[r²SCAN with the gap of HSE06, with independent particles] Zr₅Ta₂Nb₅O₅N₁₅ in Cm, monoclinic, gap: HSE06: thickness for an optical density of 3 at 193 nm = 68 nm, film's refractive index n at 193 nm = 2.18, film's extinction coefficient k at 193 nm = 1.55
[Boltzmann equation in r²SCAN] Cu2ZnIn2S5 in Cm: mean lattice thermal conductivity at 300 K by the Boltzmann equation in r2SCAN = 8.17 W/(m K), lattice thermal conductivity in its worst direction at 300 K by the Boltzmann equation in r2SCAN = 7.78 W/(m K), ratio of the best direction's lattice thermal conductivity to the worst's at 300 K by the Boltzmann equation in r2SCAN = 1.12, mean width of the phonons, as a share of their frequency, at 300 K by the Boltzmann equation in r2SCAN = 2.14 %, share of the lattice thermal conductivity that is tunnelling between modes at 300 K by the Boltzmann equation in r2SCAN = 1.65 %
[Boltzmann equation in PET-OMAD, on a structure that the potential relaxed and DFT didn't] hafnium disulphide (HfS₂) in P3̄m1, trigonal, temperature: 300: share of the lattice thermal conductivity that is tunnelling between modes at 300 K by the Boltzmann equation in a learned potential = 0.63 %, share of the heat-carrying phonons' scattering that is by four-phonon collisions at 300 K by the Boltzmann equation in a learned potential = 8.8 %, free path beyond which half of the heat is carried at 300 K by the Boltzmann equation in a learned potential = 71.2 nm, lattice thermal conductivity along a at 300 K by the Boltzmann equation in a learned potential = 15.35 W/(m K), lattice thermal conductivity along b at 300 K by the Boltzmann equation in a learned potential = 15.35 W/(m K), lattice thermal conductivity along c at 300 K by the Boltzmann equation in a learned potential = 1.18 W/(m K)
[r²SCAN+rVV10] CuInTeS in I212121: volume = 25.1 Å³ per atom
[DFT (r2SCAN)] HfZrO4 in P-4m2: lattice thermal conductivity along a at 300 K by the Boltzmann equation in r2SCAN = 3.90 W/(m K), lattice thermal conductivity along b at 300 K by the Boltzmann equation in r2SCAN = 3.90 W/(m K), lattice thermal conductivity along c at 300 K by the Boltzmann equation in r2SCAN = 2.96 W/(m K), free path beyond which half of the heat is carried at 300 K by the Boltzmann equation in r2SCAN = 1.5 nm, mean lattice thermal conductivity with one isotope of each element at 300 K by the Boltzmann equation in r2SCAN = 3.59 W/(m K), share of the heat-carrying phonons' scattering that is by four-phonon collisions at 300 K by the Boltzmann equation in r2SCAN = 12.8 %
[HSE06+D3] Si₂CS₂ in I4̄m2, tetragonal: volume = 15.7 Å³ per atom
[DFT (r2SCAN)] Na₁₂MgZn₁₂In₄Ge₁₆ in I4̄3m, cubic: density = 4.66 g/cm³, energy above competing phases = 202 meV/atom, cohesive energy = 2.28 eV/atom, states at Fermi level = 0.33 per eV per atom
[DFT (r2SCAN)] LaHfO2N in Pnma (remark: without LO-TO splitting): highest zone-center phonon = 788 cm⁻¹
[DFT (PBEsol)] Zr₃O₂ in Amm2, orthorhombic: formation energy = -2.23 eV per atom
[DFT (r2SCAN)] LiAlSi₇As₂ in P6₃mc, hexagonal: formation energy = -0.19 eV per atom
[r²SCAN's bands fitted to HSE06's (with spin-orbit coupling)] Sb₂OSe₂ in C2/m, monoclinic: band gap of the bands used, in HSE06 with spin-orbit coupling = 1.36 eV
[r²SCAN+rVV10] Pb₄SnSe₅ in I4/m, tetragonal (remark: without spin-orbit coupling): theoretical band gap = 0.25 eV
[DFT (r2SCAN)] RbCo2As2 in I4/mmm: magnetic moment = 0.00 μB per atom
[hybrid DFT (HSE06)] germanium oxide (GeO₂) in P321, trigonal: theoretical least direct gap = 3.69 eV, density = 6.36 g/cm³; vs observed: GeO2 (rutile, P42/mnm): band gap = 4.6 eV (single crystal, spectroscopic ellipsometry), density = 6.286 g/cm³ (293 K, X-ray)
[DFT (r2SCAN)] Fe₅Ni₃ in Cmmm, orthorhombic: volume = 11.4 Å³ per atom
[hybrid DFT (HSE06)] Li₇I₈ in Cm, monoclinic: theoretical least direct gap = 2.86 eV
[r²SCAN+DMFT at 600 K with a fixed double counting] Fe3Se in Pmmn, double counting: fixed, bands: r2scan, kelvin: 600: resistivity's change with a tenth of the assumed scattering rate = 5 %, paramagnet's power factor at 600 K by DMFT = 0.0 μW/(cm K²), paramagnet's electronic thermal conductivity at 600 K by DMFT = 8.0 W/(m K)
[r²SCAN+rVV10] fluoborite (Mg₃(BO₃)F₃): volume = 10.3 Å³ per atom; vs observed: volume = 10.41 Å³/atom (diffraction)
[r²SCAN+U] ZnNi2O4 in I41/a: density = 5.95 g/cm³, energy above competing phases = -20 meV/atom
[DFT (r2SCAN)] KLi₂As in Pmmn, orthorhombic: formation energy = -0.72 eV per atom
[DFT (r2SCAN)] thallium(I) orthovanadate (Tl₃VO₄) in P6₃, hexagonal: magnetic moment = 0.00 μB per atom
[DFT (r2SCAN)] BeSiS3 in P42/mnm, (101) surface: surface energy = 0.28 J/m²
[DFT (r2SCAN)] NaYCd₂S₄ in P3̄m1, trigonal: magnetic moment = 0.00 μB per atom
[r²SCAN+rVV10] yttrium tritelluride (YTe₃) in I4₁/amd, tetragonal: bulk modulus = 45 GPa
[DFT (PBEsol)] Ni₂Pt in Immm, orthorhombic: phonon-limited resistivity at 300 K along the best direction = 3.16 μΩ cm, mean spin polarisation of a current that phonons alone scatter = 70 %, size of the mean spin polarisation of a current that phonons alone scatter = 70 %, largest spin polarisation along any direction of a current that phonons alone scatter = 74 %
[DFT (r2SCAN)] TiTaNb₄Sn₂ in P4̄m2, tetragonal: density = 9.39 g/cm³, energy above competing phases = 29 meV/atom, cohesive energy = 5.82 eV/atom, states at Fermi level = 0.98 per eV per atom
[r²SCAN+DMFT at 600 K with no U on the anions and a fixed double counting] CsCo2As2 in Amm2: daylight transmittance of a metal's 10 nm film by DMFT = 51 %, paramagnet's gap in DMFT's optics = 0.0 eV, weight of the conductivity under 0.5 eV by DMFT, as a share of the bands' = 96 %, absorption coefficient at 5000 nm by DMFT = 24.5 per μm, reflectance at 5000 nm by DMFT = 73 %, solar absorptance of a flat surface by DMFT = 58 %
[DFT (r2SCAN)] KBa2CrMo2O9 in P-3m1: magnetic moment = 0.07 μB per atom
[HSE06+D3] LaIrSe2S in Pnma: formation energy = -1.50 eV per atom
[r²SCAN+rVV10] indium(III) arsenide (InAs) in R3m, rhombohedral, temperature: 300, grain: 50: lattice thermal conductivity in its best direction at 300 K by the Boltzmann equation in r2SCAN = 22.44 W/(m K), mean lattice thermal conductivity with one isotope of each element at 300 K by the Boltzmann equation in r2SCAN = 21.75 W/(m K), share of the heat-carrying phonons' scattering that is by four-phonon collisions at 300 K by the Boltzmann equation in r2SCAN = 27.2 %, free path beyond which half of the heat is carried at 300 K by the Boltzmann equation in r2SCAN = 389.9 nm, lattice thermal conductivity along a at 300 K by the Boltzmann equation in r2SCAN = 21.35 W/(m K), lattice thermal conductivity along b at 300 K by the Boltzmann equation in r2SCAN = 21.35 W/(m K); vs observed: InAs (zincblende, F-43m): thermal conductivity = 0.27 W/(cm K)
[DFT (r2SCAN)] Co₂Pd₃(0001) in R3̄m, rhombohedral: surface energy = 1.37 J/m²
[DFT (r2SCAN)] ScPd5As in P4/mmm, (001) surface, another cut: surface energy = 1.30 J/m²